## Ca2CdAs2 (Cmc21)
r2SCAN, of the electrons alone, at long wavelengths results
optical birefringence: 0.092
index of refraction: 3.040

## Ca2CuH6 (calcium copper hydride) (No. 139)
r2SCAN results
magnetization M: 0.0 Bohr magnetons per atom

## potassium germanium trichloride (No. 161)
the Bethe-Salpeter equation (on r2SCAN's bands) results
total oscillator strength of the lowest bright exciton: 5.17 per nm³
singlet–triplet exchange splitting of the lowest exciton: 653.8 meV
oscillator strength f of the lowest-energy bright exciton, maximized over light polarization: 7.8 per nm³
Bethe-Salpeter binding energy E_b of the first singlet exciton: 0.767 eV
energy of the first bright exciton relative to the lowest singlet exciton: 0.000 meV
energy of the first non-dark singlet exciton relative to the lowest singlet: 0.000 meV

## NaCu2S2 (sodium copper sulfide) (No. 164)
r2SCAN results
ρ_calc: 4.19 g cm⁻³
decomposition energy (negative if stable): -12 meV/atom
cohesion energy: 3.60 eV atom⁻¹
density of states at the Fermi energy: 0.64 per eV per atom

## BaSrHg (I4mm)
r2SCAN results
E_f: -0.4 eV atom⁻¹

## Na3LuF6 (sodium lutetium fluoride) (No. 11)
r2SCAN results
volume per atom: 12 Å³/atom

## AgCuI2 (I-42d)
r2SCAN+D4 results
magnetization M: 0.0 Bohr magnetons per atom

## InTaS2 (P-6m2)
r2SCAN results
superconducting gap variation over the Fermi surface (r2SCAN): 102 %
ξ_clean (r²SCAN): 428 nm
intrinsic London penetration depth calculated with r²SCAN: 65 nm
r2SCAN product λ⟨ω²⟩ of EPC constant and mean square phonon frequency: 201 meV²
α²F-weighted log-average phonon energy from r2SCAN: 10.4 meV

## intermetallic La2Cd3Sn (No. 156)
phonons alone in PBEsol, at 300 K results
electron MFP at 300 K: 16.4 nm

## HgCo2O4 (mercury cobalt oxide) (No. 227)
r2SCAN+U results
ρ_calc: 8.50 g cm⁻³
decomposition energy (negative if stable): 54 meV/atom

## LuMgF5 (lutetium magnesium fluoride) (No. 51)
r2SCAN results
remark: without LO-TO splitting
highest optical phonon frequency at Γ: 556 1/cm

## NaGeN (No. 186)
a calculation of effective masses (r2SCAN on HSE06's structure, without spin-orbit coupling) results
⟨m_h*⟩ (r²SCAN): 1.18 m₀
electron density-of-states effective mass: 0.27 m₀
smallest principal value of the conduction-band effective mass tensor: 0.22 m₀
m*_e along the heaviest axis: 0.32 m₀
splitting between the lowest and next conduction bands at the conduction band minimum: 1.64 eV
DOS effective mass m_d* for holes: 6.30 m₀

## InAlP2S8 (P222)
rev-vdW-DF2 results
magnetization M: 0.0 Bohr magnetons per atom

## YAs2P3 (P-1)
r2SCAN results
magnetization M: 0.0 Bohr magnetons per atom

## intermetallic Hf6AlPb2 (No. 189)
r2SCAN+rVV10, from the Fermi surface results
average unscreened plasma frequency: 2.81 eV

## PbGa2SiS6 (No. 1)
r2SCAN+rVV10 results
lowest zone-centre optical mode frequency: 52 1/cm
highest phonon frequency at Γ with the non-analytical term correction: 581 1/cm
mean polar phonon frequency: 66 1/cm

## Sc2BNH (No. 166)
PBE results
volume per atom: 10 Å³/atom

## KAl2Ge (potassium aluminum germanide) (No. 129)
r2SCAN results
elastic bulk modulus: 29 GPa
shear elastic modulus: 10 GPa
Young's modulus E: 26 GPa

## CaAl2Si2 (calcium aluminum silicide) (No. 164)
r2SCAN+rVV10 results
volume per atom: 21 Å³/atom
expt.: volume 21.11 Å³/atom (diffraction)

## ZrCu2P2 (zirconium copper phosphide) (No. 164)
r2SCAN results
majority-minus-minority spin polarisation of the current: 0.0 %
lowest Drude plasma frequency in any crystal direction: 2.50 eV
largest principal plasma frequency: 3.21 eV
ρλ: 42.5 10⁻¹⁶ Ω m²
ρ_0λ along the optimal transport axis: 31.8 10⁻¹⁶ Ω m²
resistivity times electron mean free path along the axis where the product is largest: 51.1 10⁻¹⁶ Ω m²

## Ta2O3Cl4 (No. 62)
an optimally tuned hybrid (PBE-based) results
tuned short-range Hartree–Fock exchange fraction: 45.6 %
WF spread Ω for the orbital used to tune the hybrid: 1.31 Å²

## double perovskite Ca2ScNbO6
r2SCAN results
theoretical band gap: 3.8 eV

## CsSn2Br5 (I4/mcm)
an optimally tuned hybrid (PBE-based, with a spin-orbit correction) results
theoretical direct–fundamental bandgap difference (optimally tuned hybrid functional): 0.18 eV

## C14 ScMn2 (P63/mmc), no spin
r2SCAN results
ρ_calc: 6.29 g cm⁻³
cohesion energy: 3.30 eV atom⁻¹
density of states at the Fermi energy: 1.062 per eV per atom